[MACE-MPA-0 (machine-learned potential)] PuSn₃ (space group Pm3̄m, #221) (remark: not the ground state): volume = 25.6 Å³ per atom [measured: volume = 24.81 Å³/atom (diffraction)]
[N12-SX] InGa2AlAs4 (space group I-4): computed band gap = 1.57 eV
[DFT (r2SCAN)] Hf6GaAs2 (space group P3): energy of formation = -0.76 eV per atom
[DFT-PBEsol] Al₄As₃In₂N₃ (space group P3m1, #156), keeping the Ga₂Al₄N₃As₃ lattice: computed band gap = 0.00 eV
[vdW-DF-cx] Ir₃NiSi₂ (space group I4̄2d, #122) (remark: doubtful: it includes the strain energy of another functional's geometry): energy of formation = -0.39 eV per atom
[hybrid DFT (HSE06)] Cr₂N₄TiV (space group Pmm2, #25), at 1.5 GPa (remark: doubtful): computed band gap = 0.00 eV
[DFT-PBEsol] OTa₆ (space group C2/m, #12), at 9 GPa: volume = 15.5 Å³ per atom
[PET-MAD-S 1.6 (machine-learned potential)] AsBiTe (space group Pnma, #62): shear modulus (Hill average) = 16.73 GPa, Young's modulus (Hill average) = 39.97 GPa, Poisson's ratio (Hill average) = 0.194, longitudinal speed of sound in a polycrystal = 2.470 km/s, transverse speed of sound in a polycrystal = 1.522 km/s, elastic Debye temperature = 158.2 K